{"compound": "RbKCs2Te2", "space_group": "P-4m2", "method": "r2SCAN+rVV10", "remark": "doubtful", "orientationally averaged effective hole mass (harmonic average) [m_0]": 2.072}
{"compound": "SnSr6GeNF", "space_group": "F-43m", "method": "PBEsol+D3(BJ)", "atomic volume [A^3/atom]": 25.7}
{"compound": "α-cristobalite SiO2", "space_group": "P4_12_12", "system": "(110) in-plane biaxial strain of -1%", "method": "DFT-r2SCAN", "energy relative to the unstrained structure [meV atom⁻¹]": 0.397, "average of the two in-plane principal stresses (tension taken as positive) [GPa]": -0.452}
{"compound": "CdBe3Se4", "space_group": "P-43m", "method": "evGW0@r2SCAN", "theoretical bandgap energy [eV]": 3.83}
{"compound": "Cd3PBrI2", "space_group": "Pm", "method": "DFT-PBEsol", "theoretical bandgap energy [eV]": 1.24}
{"compound": "AgYS2", "space_group": "P-3m1", "method": "DFT-r2SCAN", "remark": "without LO-TO splitting", "highest phonon wavenumber at q = 0 (without LO–TO splitting) [cm-1]": 280}
{"compound": "SnCdNaKS4", "space_group": "I-4", "method": "PET-OMAD-S (machine-learned potential)", "remark": "without LO-TO splitting", "highest phonon wavenumber at q = 0 (without LO–TO splitting) [cm-1]": 354}
{"compound": "Zn2LiNaK2O4", "space_group": "Cm", "method": "DFT-r2SCAN", "remark": "without LO-TO splitting", "highest phonon wavenumber at q = 0 (without LO–TO splitting) [cm-1]": 584}
{"compound": "ordered InSe0.75S0.25", "space_group": "R3m", "system": "uniaxial [11-20] strain of -0.5%", "method": "RS-DDH", "theoretical minimum direct band gap [eV]": 1.337}
{"compound": "AlSc2N3", "space_group": "C2/c", "method": "DFT-HSE06", "theoretical bandgap energy [eV]": 1.64}
{"compound": "MnFe2Ga", "space_group": "Fm-3m", "method": "DFT-PBEsol", "remark": "not the ground state", "volumetric mass density [g/cc]": 8.880, "mean NN distance [angstrom]": 2.430, "unit-cell parameter a [angstrom]": 5.612, "mean distance d_avg of the 8 nearest atoms from the Ga site [angstrom]": 2.430}
{"compound": "Au5Mn", "space_group": "P-62m", "system": "at 9 GPa", "method": "MACE-MPA-0 (machine-learned potential)", "remark": "without LO-TO splitting", "highest phonon wavenumber at q = 0 (without LO–TO splitting) [cm-1]": 172}
{"compound": "MgBe4CdTe6", "space_group": "P3", "method": "DFT-PBEsol", "compression modulus [GPa]": 51}
{"compound": "SrAuSb", "space_group": "P-6m2", "method": "BEEF-vdW", "theoretical bandgap energy [eV]": 0.00}
{"compound": "BiMn2", "space_group": "P4/nmm", "method": "DFT-PBEsol", "remark": "not the ground state", "volumetric mass density [g/cc]": 10.51, "mean NN distance [angstrom]": 2.633, "unit-cell parameter a [angstrom]": 3.953, "cell length c [angstrom]": 6.451, "mean distance d_avg of the 9 nearest atoms from the Bi site [angstrom]": 2.806}
{"compound": "Sn2PtSSe5", "space_group": "P3m1", "system": "at 4 GPa", "method": "rVV10", "atomic volume [A^3/atom]": 22.6}
{"compound": "MgZnO2", "space_group": "C2/m", "system": "at 10 GPa", "method": "revTPSS", "theoretical minimum direct band gap [eV]": 2.713, "lab value": "MgZnO2 (alloy, P63mc): band gap = 4.5 eV (film)"}
{"compound": "Ga3Ba2Si", "space_group": "P6/mmm", "system": "-3% (11-20) biaxial strain, out-of-plane dimension fixed", "method": "DFT (LDA)", "density of states within about 0.4 eV of the Fermi energy [states/eV per atom]": 0.489}
{"compound": "In2Ga3AlP6", "space_group": "P3m1", "method": "PET-MAD-S 1.6 (machine-learned potential)", "lowest ω_opt(Γ) (< 0 if imaginary) [cm-1]": 40.13, "κl,avg (300 K) [W/mK]": 34.63, "κ_lat ⊥ c at 300 K [W/mK]": 39.80, "lattice thermal conductivity in the c direction at 300 K [W/mK]": 24.30, "average lattice thermal conductivity of the isotopically pure crystal at 300 K [W/mK]": 35.37}
{"compound": "KOsF6", "space_group": "R-3", "method": "vdW-DF-cx", "lowest ω_opt(Γ) (< 0 if imaginary) [cm-1]": 75.76}
{"compound": "NiRhAl2", "space_group": "R3m", "method": "DFT-HSE06", "atomic volume [A^3/atom]": 13.6}
{"compound": "SnGe4Se4Te", "space_group": "R3m", "method": "DFT-HSE06", "theoretical bandgap energy [eV]": 0.42}
{"compound": "double perovskite Sr2AlTaO6", "space_group": "Fm-3m", "method": "ωB97X", "atomic volume [A^3/atom]": 12.0}
{"compound": "SrCd2O3", "space_group": "Immm", "method": "LDA (VWN)", "remark": "doubtful: the gap is so narrow that the bands may be crossed or inverted", "theoretical minimum direct band gap [eV]": 0.571}